{"compound": "cubic Laves phase Pd2Sr", "system": "neutral missing Pd atom (VPd), periodic cell with 24 atoms", "method": "DFT (LDA)", "average DOS within approximately ±0.4 eV of the Fermi level [states/eV per atom]": 0.459}
{"compound": "Sr2GaSbO6", "space_group": "P4/mbm", "expt.": "Sr2GaSbO6 (B-site ordered tetragonal double perovskite, I4/m): band gap = 3.83 eV (powder, 300 K, diffuse reflectance)", "method": "DFT-PBE", "theoretical width of the largest electronic gap close to EF [eV]": 0.753, "theoretical occupied-unoccupied gap [eV]": 0.753}
{"compound": "WMoN2", "space_group": "P3m1", "system": "(11-20) surface, 5.9 Å film", "method": "DFT-r2SCAN", "valence band maximum below the vacuum level [eV]": 4.10}
{"compound": "CsRbSnI6", "space_group": "F-43m", "method": "PBEsol+D3(BJ)", "remark": "doubtful: the cell and its end members may not have kept one structure", "mixing energy relative to Cs2SnI6 and Rb2SnI6 in the Fm-3m structure [meV/atom]": 0.272}